Calculated properties

compound; space group; system; observed; theory; remark; volume per atom [Å^3/atom]
AlPd2Sn; Pmc21, orthorhombic; superlattice period 1 + 1; -; PBEsol; -; 17.2
BeCu2Se4Si; Amm2, orthorhombic; -; -; PBEsol; -; 19.5
MnNiSe2; P-4m2, tetragonal; -; -; rev-vdW-DF2; -; 18.3
FeMn2Pb3; Cmmm, orthorhombic; -; -; PET-OMat-S (machine-learned potential); -; 19.4
distrontium copper trioxide; Immm, orthorhombic; -; volume 14.54 Å³/atom (diffraction); PBEsol; -; 14.2
GeO4Ti; P21, monoclinic; superlattice period 2 + 2; -; r2SCAN; doubtful; 17.7
Bi2CaCdN2Sr4; P4/mmm, tetragonal; superlattice period 2 + 2; -; r2SCAN; -; 26.3
Br4LiTl; C2/m, monoclinic; -; -; vdW-DF3-opt1; -; 27.5
PdPtV6; P-4m2, tetragonal; superlattice period 2 + 2; -; GAM; -; 14.0
AgBr2Cu2I2; P-42m, tetragonal; superlattice period 2 + 2; -; GFN1-xTB (tight binding); -; 31.2
tetragonal germanium monophosphide; -; -; GeP (C2/m): volume 20.75 Å³/atom (90 K, diffraction); PBEsol; -; 17.6
CdTiAlGa; Pmmm; 1 + 1 superlattice; -; rev-vdW-DF2; -; 16.8
BeCa2H2MgSb2; P3m1, trigonal; superlattice period 3 + 3; -; TM; -; 19.1
Co3Cu3Pt2; R-3m, rhombohedral; superlattice period 1 + 1; -; MACE-MPA-0 (machine-learned potential); -; 12.6
AlCu2GaO4; P-6m2, hexagonal; superlattice period 2 + 2; -; r2SCAN; -; 10.4
Cd2CsRbSb2; P4mm, tetragonal; -; -; PET-OMAD-S (machine-learned potential); -; 34.3
BeCdMgSSe2; Pmn21, orthorhombic; superlattice period 2 + 2; -; PBEsol; -; 22.2
TaTiW2; Pmmm, orthorhombic; superlattice period 3 + 3; -; PBEsol; -; 16.0
CaLaTeSe; P4/mmm; 3 + 3 superlattice; -; r2SCAN; -; 30.6
CdMg4Ti2Zn; P4/mmm, tetragonal; superlattice period 1 + 1; -; PBEsol; "not the ground state; doubtful"; 18.5
SiTi2; P4/nmm, tetragonal; -; -; r2SCAN; -; 15.7
Ga2HgNi3; P4/mmm, tetragonal; -; -; PBEsol; -; 12.9
CaF2-type platinum dialuminide; -; -; volume 17.20 Å³/atom (diffraction); SCAN+rVV10; -; 16.7
AlInSe2; Pmmn; 2 + 2 superlattice; -; MS-B86bl; -; 25.4